Calculated properties

Compound & Space group & System & measured & Functional & Remark & Result \\
\hline
wurtzite HgTe & P6_3mc, hexagonal & - & HgTe (cubic, F-43m): formation enthalpy = -32.2 kJ/mol (298 K) & HSE06 & doubtful: it includes the strain energy of another functional's geometry & formation energy per atom -0.27 eV atom⁻¹ \\
Al3B2As5 & Imm2, orthorhombic & - & - & PBEsol+D3(BJ) & - & calculated bandgap energy 0.62 eV \\
MgCaO2 & Pmmn, orthorhombic & - & - & vdW-DF-C09 & - & calculated smallest direct gap 4.281 eV \\
LaTiAlGe2 & I-4m2, tetragonal & - & - & LDA & - & formation energy per atom -0.67 eV atom⁻¹ \\
scheelite-type CaMoO4 & I41/a & -2% biaxial strain in the (001) plane & unstrained CaMoO4 (I41/a): volume = 12.98 Å³/atom (diffraction) & MACE-MPA-0 (machine-learned potential) & - & mean atomic volume 13.5 Å3/atom \\
monoclinic ZrO2 & - & - & refractive index = 2.19 (baddeleyite, mineral, biaxial); ZrO2 (tetragonal, P42/nmc): electronic permittivity = 4.9 (orientation average) & r2SCAN+D3(BJ) & - & mean clamped-ion dielectric constant 4.854; n_avg (long-wavelength limit, mean over directions) 2.203 \\
Ca3PbO5 & P-43m, cubic & - & - & r2SCAN & - & mean atomic volume 16.3 Å3/atom \\
ordered In0.25Al0.75Sb & Pmm2, orthorhombic & ε_[100] = +1.6%, uniaxial & - & vdW-DF2 & - & mean atomic volume 34.2 Å3/atom \\
V2TiMoS8 & Pmm2, orthorhombic & - & - & rVV10 & - & formation energy per atom -1.03 eV atom⁻¹ \\
FeC2N2SeS & Cm, monoclinic & - & - & rVV10 & not the ground state; without LO-TO splitting & highest-frequency Γ mode without LO–TO splitting 2047 1/cm \\
ordered LiTlS0.5Te0.5Se & P1, triclinic & - & - & HSE06 & - & average distance d_avg from Se to the 4 nearest atoms 2.622 Å \\
Sc3IrGa2Al3 & P-62m & - & - & PET-OMat-S (machine-learned potential) & - & formation energy per atom -0.78 eV atom⁻¹ \\
HfSn2Se6 & R-3, rhombohedral & 2 GPa & - & rVV10 & without LO-TO splitting & highest-frequency Γ mode without LO–TO splitting 215 1/cm \\
BaSr5S2Se4 & Cm & - & - & HSE06 & - & crystal density 4.321 g/cm³; average nearest-neighbor distance ⟨d_NN⟩ 3.093 Å; lattice parameter a 22.99 Å; unit-cell parameter b 4.421 Å; unit cell dimension c 7.663 Å; ∠(a, c) of the conventional cell 109.5 deg \\
LiLu2NbO6 & R3, rhombohedral & - & - & optB86b-vdW & doubtful: it includes the strain energy of another functional's geometry & formation energy per atom -3.19 eV atom⁻¹ \\
AuIn2 & Fm-3m & -0.5% biaxial strain in the (110) plane & - & r2SCAN & - & N(E) within ~0.2 eV of E_F 0.331 states/eV per atom; average electron speed at the Fermi level 12.07 10⁵ m/s; total energy per atom referenced to zero strain 0.039 meV/atom; half-trace of the in-plane stress tensor (compression negative) -0.236 GPa \\